Formula; Space group; Theory; Remark; Result; measured
As2 Br3 Cd4; Pa3̄; r²SCAN+D3; -; enthalpy of formation -0.62 eV atom⁻¹; -
monoclinic CuF₂; -; optB86b-vdW; -; cell volume per atom 11.8 A^3/atom; volume = 11.45 Å³/atom (diffraction)
monoclinic Na₃AlF₆; -; HSE06; of the electrons alone, at long wavelengths; "real part of the refractive index 1.34; birefringence 0.00152"; refractive index = 1.34 (cryolite, at 589 nm, 293 K), size of the birefringence = 0.001 (cryolite, single crystal, at 589 nm)
cubic CsSnCl3; Pm-3m; r²SCAN+D4; -; enthalpy of formation -1.67 eV atom⁻¹; -